Simulation summary

Q: What does PET-OMat-S (machine-learned potential) give for chalcopyrite copper indium telluride?
A: The volume is 31.2 Å³/atom.
As measured, it has a volume of 29.33 Å³/atom (diffraction).

Q: What does PBEsol+D3(BJ) give for cadmium gallium selenide (CdGa₂Se₄) (P4̄2m, #111)?
A: The formation enthalpy is -0.53 eV atom⁻¹.

Q: What does MS-B86bl give for AlBN₂ (Pmn2₁, #31)?
A: The volume is 8.1 Å³/atom.

Q: What does hybrid DFT (HSE06) give for Al₂BaSe₂Te₂ (Cccm, #66)?
A: The computed minimum direct band gap is 3.383 eV.

Task: estimate the hybrid DFT (HSE06) result for ScNi5 (F-43m).
Answer: N(E) within ~0.2 eV of EF 0.731 states/eV per atom

Q: What does vdW-DF3-opt2 give for the Hf-Au-Li compound HfAuLi₂ (F4̄3m, #216)?
A: The volume is 16.4 Å³/atom.

Task: estimate the OFR2 result for YHOSe (P2₁/m, #11) (-4.5% biaxial strain in the (001) plane).
Answer: computed energy gap 1.92 eV

Q: What does DFT-PBEsol give for the Ta-Ni-Cu-Zn compound TaNiCuZn (F4̄3m, #216) (remark: without LO-TO splitting)?
A: The highest phonon wavenumber at q = 0 (without LO–TO splitting) is 211 cm^-1.

Task: estimate the MS2 result for AgScSe₂ (silver scandium selenide) (I4̄2d, #122).
Answer: harmonic mean of the directional hole effective masses 1.424 m_0

Q: What does AM05 give for ZnCd₂Te₃ (zinc cadmium telluride) (Cmc2₁, #36)?
A: The harmonic mean of the directional hole effective masses is 0.193 m_0 and the ZnTe–CdTe mixing energy (P63mc endmembers as reference) is 2.626 meV atom⁻¹.

Q: What does AM05 give for RbBaSb (rubidium barium antimonide) (P6₃/mmc, #194) (remark: doubtful)?
A: The effective mass of electrons is 0.24 m_0.

Task: estimate the PET-OMat-S (machine-learned potential) result for Ba₂P (barium phosphide) (Fm3̄m, #225).
Answer: Voigt–Reuss–Hill shear modulus 13.73 GPa, VRH-averaged elastic modulus E 35.49 GPa, C11 65.27 GPa, C12 10.07 GPa, C44 8.26 GPa and ν_VRH 0.292

Q: What does rVV10 give for Tl₂Au₂I₃Br₅ (P1, #1) (+1.5% biaxial strain in the (001) plane)?
A: The strain energy Es is 1.118 meV atom⁻¹ and the mean in-plane normal stress in the tension-positive convention is 0.325 GPa.

Q: What does DFT-PBEsol give for BeSe (P42/mnm)?
A: The computed energy gap is 2.72 eV.
In experiments on BeSe (F-43m), the band gap is 4.2 eV.

Task: estimate the DFT (r2SCAN) result for InHg₂AgSe₂S₂ (Cm, #8).
Answer: average distance d_avg from S to the 4 nearest atoms 2.604 Å and average distance d_avg from Se to the 4 nearest atoms 2.613 Å

Q: What does DFT (r2SCAN) give for Nb₂BAs (P6₃/mmc, #194)?
A: The ρ(300 K) is 32.0 uOhm cm.

Task: estimate the DFT (r2SCAN) result for the Ni-Sn-Pb compound NiSn₃Pb (C222₁, #20).
Answer: formation enthalpy 0.03 eV atom⁻¹

Q: What does r2SCAN+rVV10 give for B2 AlIr (Pm3̄m, #221) (+2.25% biaxial strain in the (110) plane, other dimensions held)?
A: The N(E) within ~0.2 eV of EF is 0.287 states/eV per atom, the avg. Fermi velocity vF is 3.549 10⁵ m/s, the strain energy Es is 23.62 meV atom⁻¹ and the mean in-plane normal stress in the tension-positive convention is 11.79 GPa.

Task: estimate the r2SCAN+rVV10 result for the Nb-V-Mo compound Nb₅VMo₂ (C2, #5) (-1.5% uniaxial strain along [100]).
Answer: volume 16.6 Å³/atom

Task: estimate the hybrid DFT (HSE06) result for SrPdMnSi₂ (strontium palladium manganese silicide) (F222, #22).
Answer: magnetic moment 0.80 Bohr magnetons per atom

Task: estimate the DFT (r2SCAN) result for CdAg2ZrS4 (I-4).
Answer: formation enthalpy -0.87 eV atom⁻¹

Q: What does r2SCAN+D3(BJ) give for YHBr₂ (P6₃/mmc, #194) (-2.4% biaxial strain in the (0001) plane) (remark: without LO-TO splitting)?
A: The highest phonon wavenumber at q = 0 (without LO–TO splitting) is 1236 cm^-1.

Task: estimate the hybrid DFT (HSE06) result for Ti2CoAl3 (R-3m).
Answer: volume 14.5 Å³/atom

Task: estimate the SevenNet-0 (machine-learned potential) result for Na₄PdPtSe₄ (sodium palladium platinum selenide) (Cm, #8).
Answer: θD^el 169.3 K

Task: estimate the PET-OMat-S (machine-learned potential) result for MgSc₂O₄ (magnesium scandium oxide) (R3m, #160).
Answer: lowest optical-branch frequency at the BZ center (negative for an imaginary mode) 133.8 cm^-1, κl,avg (300 K) 14.42 W m-1 K-1, κ_lat ⊥ c at room temperature 15.12 W m-1 K-1, κL along the c axis at room temperature 13.04 W m-1 K-1 and mean κ_lat of the monoisotopic crystal at room temperature 14.49 W m-1 K-1

Q: What does GW (G0W0 from HSE06) give for SnSSe (P2₁/m, #11)?
A: The computed minimum direct band gap is 2.032 eV.

Q: What does r2SCAN+rVV10 give for Ba₂SbBr (P4/mmm, #123)?
A: The N(E) within ~0.2 eV of EF is 0.060 states/eV per atom.

Task: estimate the DFT (r2SCAN) result for SiS2 (Pna21) (+0.75% biaxial strain in the (001) plane).
Answer: volume 22.5 Å³/atom
When unstrained SiS2 (I-42d) is measured, the volume is 21.34 Å³/atom (diffraction).

Q: What does vdW-DF3-opt2 give for CuScCl₄ (copper scandium chloride) (I4̄, #82)?
A: The formation enthalpy is -1.63 eV atom⁻¹.

Task: estimate the RPA@r2SCAN result for Rb₂AuH₅ (rubidium gold hydride) (I4mm, #107) (remark: doubtful: it includes the strain energy of another functional's geometry).
Answer: formation enthalpy -0.12 eV atom⁻¹

Task: estimate the PET-OMat-S (machine-learned potential) result for Hg₃MgSeTe₃ (R3m, #160).
Answer: lowest optical-branch frequency at the BZ center (negative for an imaginary mode) 17.98 cm^-1

Task: estimate the DFT (LDA) result for NiAl2 (Immm).
Answer: N(E) within ~0.4 eV of EF 0.332 states/eV per atom and highest Γ-point phonon frequency of the simulation cell 428.6 cm^-1